{"formula": "MoO₂Cl* on Si-terminated Mo₅Si₃(110)", "xc": "RPBE//rev-vdW-DF2", "remark": "the same calculation in rev-vdW-DF2 missed its lab check", "energy of adsorption (negative = exothermic) [eV]": -2.45, "formation energy w.r.t. Mo(s) + HCl(g) + H₂O(g) + H₂(g) [eV]": -1.15}
{"formula": "interstitially dissolved carbon at the asymmetric 64° boundary between (8 -9 1 12) and (3 2 -5 -18) facing planes in hcp ruthenium", "case": "number 55 of 106 candidate sites, most stable first, ranked by a machine-learned force field, solute areal density 0.8 nm⁻²", "xc": "PBEsol + Landauer transport", "remark": "the same calculation in r2SCAN missed its lab check on pure metals' clean boundaries", "segregation-induced change in GB specific resistance [fΩ m²]": 0.019, "resistance-area product [fΩ m²]": 0.711, "mean electron reflectivity seen from the (8 -9 1 12) grain [%]": 54.0, "mean electron reflectivity seen from the (3 2 -5 -18) grain [%]": 55.9, "Landauer conductance per unit area [×10¹⁵ S/m²]": 0.7734}
{"formula": "a-In–Ga–Zn–O with cation ratio In:Ga:Zn = 3:2:1", "case": "O atom (bonded to 2 In and 2 Ga at 2.04 to 2.20 Å), quenched, defect-free, sample ID 2", "xc": "HSE06 on r2SCAN geometries", "remark": "such values missed their lab check; a learned potential made the glass", "electric quadrupole coupling constant C_Q of the O-17 nucleus [MHz]": -2.56}
{"formula": "D022 Al3Ta", "sg": "I4/mmm", "case": "D022 structure", "xc": "PBEsol", "length of lattice vector a [Å]": 3.8278, "length of lattice vector c [Å]": 8.5004, "lab value": "a = 3.842, c = 8.553 Å (diffraction)"}
{"formula": "aqueous HCl + Sn(OH)₃(OIn(OH)₂(H₂O)) reaction that gives InCl(OH)₂(H₂O) + Sn(OH)₄", "case": "non-ionized species at 1 mol·L⁻¹ in pure water, solvent not modeled explicitly", "xc": "r2SCAN-D4/SMD//B3LYP-D4", "remark": "checked against only a few measurements", "Gibbs free energy of reaction at 25 °C [kJ/mol]": -87.5}
{"formula": "low quartz (SiO₂)", "case": "substitutional erbium impurity at the silicon site", "xc": "r2SCAN", "number of unpaired electrons outside 4f shells in charge state +2": 1, "number of unpaired electrons outside 4f shells in charge state +1": 0.0, "number of unpaired electrons outside 4f shells in charge state 0": 1, "number of unpaired electrons outside 4f shells in charge state -1": 0.0}
{"formula": "monoclinic HfO₂", "sg": "P2₁/c", "case": "substitutional silicon impurity at the hafnium site, charge 0, atom: O with 1 Si at 1.71 Å and 3 Hf at 2.35 to 2.77 Å, 1.7 Å from the defect", "xc": "HSE06 ΔSCF on r2SCAN geometries", "remark": "such values missed their lab check", "O 1s binding energy shift with respect to the corresponding site in the pristine bulk [eV]": 0.31, "O 1s core-level shift with respect to the site-averaged pristine bulk value [eV]": 0.57}
{"formula": "CoSi", "sg": "P2₁3", "case": "chlorine interstitial", "xc": "RPBE + defect scattering theory", "remark": "not checked against measurements; only the initial slope, as a whole at.% may add far less; may not be converged with the cell's size; a host atom left its site as it relaxed", "dρ_0/dc (c → 0) [μΩ cm per at.%]": 1300}
{"formula": "CH₂N(CH₂)CHC on Ni-terminated δ-Ni₂Si(100), axes b < a < c", "xc": "r2SCAN+rVV10//rev-vdW-DF2", "remark": "the same calculation in rev-vdW-DF2 missed its lab check", "formation energy relative to CH₄(g), NH₃(g) and H₂(g) [eV]": 6.08}
{"formula": "barium–bismuth neutral-atom pair in isolation", "case": "lowest-energy state found, zero impact parameter, as a function of c.m. collision energy", "xc": "scalar-relativistic CCSD(T)", "remark": "not checked against measurements", "turning-point distance for a collision energy of 300 eV [Å]": 1.074, "turning-point distance for a collision energy of 1000 eV [Å]": 0.800, "turning-point distance for a collision energy of 3000 eV [Å]": 0.585}
{"formula": "CaF2", "sg": "Fm-3m", "case": "La on Ca's site, in its lowest form at each charge", "xc": "r2SCAN", "remark": "the supercell may bias an open shell's anisotropy; not checked against measurements", "lowest (most negative or least positive) strain derivative of the formation energy among defect orientations, (001) biaxial tension, q = 0 [meV/%]": -132, "max. slope of formation energy vs. (001) biaxial tensile strain across orientational variants of the defect, charge 0 [meV/%]": -93, "minimum ∂E_form/∂ε over orientations, uniaxial tension along [110] with lateral relaxation, charge state 0 [meV/%]": -35, "dE_f/dε for uniaxial stress ∥ [110] (ε > 0 in tension, q = 0, max. over orientations) [meV/%]": -25}
{"formula": "the gas-phase ion-pair formation e⁻ + ReBr4 → ReBr3⁺ + Br⁻ + e⁻", "xc": "PBE0-D3(BJ)//ωB97X-D3(BJ)", "remark": "not checked against measurements", "Eth (thermochemical, 0 K) [eV]": 7.42}
{"formula": "MoI4 adsorbed on Si-terminated hexagonal MoSi2(10-11)", "xc": "RPBE//rev-vdW-DF2", "remark": "the same calculation in rev-vdW-DF2 missed its lab check; the surface itself rearranges", "energy of adsorption (negative = exothermic) [eV]": -1.53, "energy of formation from Mo(s), HI(g) and H₂(g) [eV]": -2.66}
{"formula": "wurtzite GaN", "sg": "P6₃mc", "case": "oxygen interstitial, charge -1, spin 1/2, about Cs symmetry, nucleus: Ga with 1 O at 1.80 Å and 3 N at 1.93 to 1.94 Å, 3.13 Å from the atom with the most spin", "xc": "DD-PBE0 on HSE06 geometries", "remark": "this charge is never the stable one; the isotropic part lacks core polarization", "Fermi contact term for ⁶⁹Ga [MHz]": -32.5, "⁶⁹Ga anisotropic hyperfine parameter b (A∥ = a + 2b) [MHz]": -1.39}
{"formula": "gas-phase reaction Ir(acac)(CO)2 → Ir(acac)(CO) + CO", "case": "acac: acetylacetonato", "xc": "CCSD(T)//PBE0-D3(BJ)", "remark": "not checked against measurements", "enthalpy of bond dissociation at 298 K [kJ/mol]": 284.5}
{"formula": "gaseous MnF3", "case": "name: manganese trifluoride", "xc": "ωB97M-V without VV10//ωB97X-D3(BJ)", "dipole moment [D]": 1.41}
{"formula": "a free-standing (010) film of 6 cation layers cut from antipolar orthorhombic (Pbca) ZrO2", "case": "indexed on a 10.1 × 5.3 × 5.1 Å cell, at +1.5% biaxial strain, bare", "xc": "r2SCAN+rVV10", "remark": "the same calculation in HSE06 missed its lab check; the k-mesh can miss a band edge", "bulk-referenced ionization potential (average of the two surfaces) [eV]": 8.75}
{"formula": "O-covered Mo(110) (0.50 ML, threefold sites, 2×1)", "case": "N atom (in C2H6N; bonded to 2 C, and to 2 Mo of the surface) of reacted HfCp(NMe2)3 (split into C9H17HfN2 (on Mo and O) and C2H6N (on Mo)), surface concentration Γ = 0.89 nm⁻²", "xc": "PBEsol ΔSCF on r2SCAN+rVV10 geometries", "remark": "not checked against measurements; other products may be lower", "N 1s core-level shift relative to N bonded to 2 C and Hf in gas-phase HfCp(NMe2)3, with the work function of the adsorbate-free surface added [eV]": 0.82}
{"formula": "amorphous In-Ga-Zn oxide (In:Ga:Zn = 5:1:3)", "case": "O atom (bonded to 4 In; 3.93 Å from the defect) at interstitial H (charge +1; as a hydroxyl; nearest metals In at 2.6 Å, Zn at 2.6 Å, In at 2.6 Å, In at 2.6 Å and In at 2.7 Å)", "xc": "HSE06 on r2SCAN geometries", "remark": "such values missed their lab check; a learned potential made the glass", "electric quadrupole coupling constant C_Q of the O-17 nucleus [MHz]": 2.50}
{"formula": "the reaction 3 Al(CH3CH(CH2)CH3)3(g) + Ti(N(CH3)2)3Cp(g) → Al3Ti(s) + 9 CH3C(CH2)CH3(g) + 3 CH3NCH2(g) + 5/2 C2H4(g) + 7/2 H2(g)", "xc": "ωB97M-V with measured sublimation enthalpies and rev-vdW-DF2's formation energy of the solid", "remark": "this method missed its lab check", "reaction enthalpy at 298 K [eV]": 9.44}
{"formula": "clean Cu(111)", "case": "reaction HfCl4 → HfCl3* + Cl* at a full inhibitor layer of butyl(dimethylamino)dimethylsilane (bound by SiMe2(nBu)(NMe2) → SiC8H20N* + ½ H2; 1.3 per nm²), less one molecule per cell,, supercell area of 1.48 nm²", "xc": "r2SCAN+rVV10", "Bader charge on the reacting Cu atom in the transition state [e]": 0.01, "Bader charge on the reacting Hf atom in the transition state [e]": 2.18, "Bader charge on the reacting Cl atom in the transition state [e]": -0.58}
{"formula": "gas-phase reaction Al(iPr-amd)Cl2 → Al(CH3)Cl2 + CH3CH(CH3)NCNCH(CH3)CH3", "case": "iPr-amd: N,N'-diisopropylacetamidinate", "xc": "CCSD(T)//PBE0-D3(BJ)", "remark": "not checked against measurements", "reaction enthalpy ΔrH at T = 298 K [kJ/mol]": 287.5}
{"formula": "Si(110), with one H on each top Si atom", "case": "etch step (*Si)(*SiH)SiF2 + HF(g) + H2O(g) → (*SiH)SiF3 + *SiH + H2O(g) (HF breaking the Si-Si back bond, with H2O as the proton's relay; once the site has reacted with 1 HF), 1.25 nm² cell", "xc": "r2SCAN+rVV10", "bond length d_Si–F in the product for the bond formed in the reaction [Å]": 1.58, "bond length d_Si–H in the product for the bond formed in the reaction [Å]": 1.49}
{"formula": "hydrolytic Si–N scission mediated by aqueous H₃PO₄ in a Si(NH₂)₃-NHSiH₃ cluster representing silicon nitride", "case": "3 additional explicit water molecules, 1 M etchant, associative mechanism", "xc": "PBE0-D3(BJ)/SMD//B3LYP-D4", "remark": "this method missed its lab check; in ωB97M-V/SMD it lies below a neighboring minimum, so is no barrier from that side", "G(TS2) − G(separated reactants) for H transfer at 25 °C [kJ/mol]": -10.0, "free energy of the third transition state (3 hydrogen transfers) relative to the isolated reactants at 25 °C [kJ/mol]": -17.9, "free energy of the H-transfer transition state TS4 relative to the isolated reactants at 25 °C [kJ/mol]": -53.9}
{"formula": "GaInZnO₄", "sg": "R3m", "case": "substitutional yttrium impurity at the gallium site, μi = μi(pure element) for every species", "xc": "HSE06", "remark": "a hybrid suits this metal reservoir poorly; not checked against measurements", "midgap formation energy [eV]": -3.19, "thermodynamically stable charge state at EF = E_VBM + Eg/2 [e]": 0.00, "formation energy in the 0 charge state with the Fermi level at the valence band maximum [eV]": -3.19}
{"formula": "reactant-side complex (gas-phase protolysis, Al(CH₃)₂Cl + HCOOH → Al(HCOO)(CH₃)Cl + CH₄)", "case": "multiplicity: singlet", "xc": "PBE0-D3(BJ)//ωB97X-D3(BJ)", "remark": "not checked against measurements", "enthalpy relative to the separated reactants at 298 K [kJ/mol]": -114.3}
{"formula": "B₂H₆ on an otherwise clean Pt(111) surface", "case": "coverage 0.94 per nm², reacted: split into B2H3 (on Pt) and 3 × H (on Pt), 4 B-H bonds opened", "xc": "rev-vdW-DF2", "remark": "the same calculation in r2SCAN+rVV10 missed its lab check", "ΔE_ads, reactive, from the gas phase (exothermic < 0) [eV]": -2.70}
{"formula": "gaseous OsMe2", "case": "name: dimethylosmium", "xc": "ωB97M-V//ωB97X-D3(BJ)", "energy change of the cation on relaxation from the neutral geometry [eV]": -0.07, "E(anion//anion) − E(anion//neutral) [eV]": -0.44}
{"formula": "a-In–Ga–Zn–O with cation ratio In:Ga:Zn = 3:1:1", "case": "O atom (bonded to 2 In, 1 Ga and 1 Zn; 3.55 Å from the defect) at an O vacancy holding one H (charge +1; as H on metal; the missing O was bonded to 3 In; nearest metals In at 2.1 Å, In at 2.1 Å, In at 2.1 Å, Ga at 3.5 Å and In at 3.8 Å)", "xc": "HSE06 on r2SCAN geometries", "remark": "such values missed their lab check; a learned potential made the glass", "electric quadrupole coupling constant C_Q of the O-17 nucleus [MHz]": 2.86}
{"formula": "interstitial H near the interface of amorphous SiO2 on amorphous InGaZnO4", "case": "1.9 Å into the amorphous InGaZnO4 from interface 2, bonded to 1 O at charge +1, bonded to 1 O at charge -1", "xc": "TASK", "remark": "one site in one model; shallow levels aren't counted; the H stays a proton, with its electrons on the stack's own atoms", "stable charge state q at EF = EV (amorphous InGaZnO₄) [e]": 1, "stable charge state with the Fermi level at the conduction band minimum of a-InGaZnO₄ [e]": -1}
{"formula": "short-circuited metal-ferroelectric-metal capacitor of P4mm PbTiO₃(001) with RuO₂-terminated SrRuO₃(001) as the metal", "case": "thickness 17 cation planes, terminated by PbO, in-plane biaxial strain -1%, SrRuO₃ in the cubic perovskite structure strained to match the ferroelectric, abrupt junctions, single-domain state", "xc": "r2SCAN+rVV10", "remark": "not checked against measurements", "out-of-plane strain at the film centre with respect to bulk constrained to the same in-plane lattice [%]": -2.9, "mean bulk cation–anion polar displacement along the out-of-plane direction [Å]": 0.47}
{"formula": "antiparallel bilayer of H-MoTe2 in AbA CbC stacking", "case": "stacking written from the bottom layer up, anion sites capitalized", "xc": "optB86b-vdW", "remark": "not checked against measurements", "wavenumber of the rigid-layer shear mode [cm-1]": 9.8, "ω_LBM (rigid layers) [cm-1]": 21.8}